Computed values

* Si3B4O12 (No. 1): r²SCAN+rVV10 bulk modulus B0 24 GPa
* Sc2Te3 (No. 70): HSE06 hybrid DFT average volume per atom 30 A^3/atom; vs expt.: volume = 29.41 Å³/atom (298 K, diffraction)
* PbZnO2 (Pbca): r2SCAN meta-GGA G-modulus 29 GPa, Young's modulus 74 GPa
* Mg5Pd5Sb (No. 25), (001)-oriented surface: r²SCAN+rVV10 surface formation energy 1.1 J m-2